DFT results

## LaSF in P6₃/mmc, no. 194
B1WC results
calculated band gap: 2.92 eV
observed: LaSF (P4/nmm): band gap 2.8 eV (optical absorption edge)

## Cs2NaTa3O9 in P-3m1
HSE06 results
calculated band gap: 3.34 eV

## AgPS in Pnma, no. 62, +2.4% biaxial strain in the (001) plane
HSE06 results
calculated band gap: 0.77 eV

## LiTiPtAl in F4̄3m, no. 216
MS2 results
calculated band gap: 1.15 eV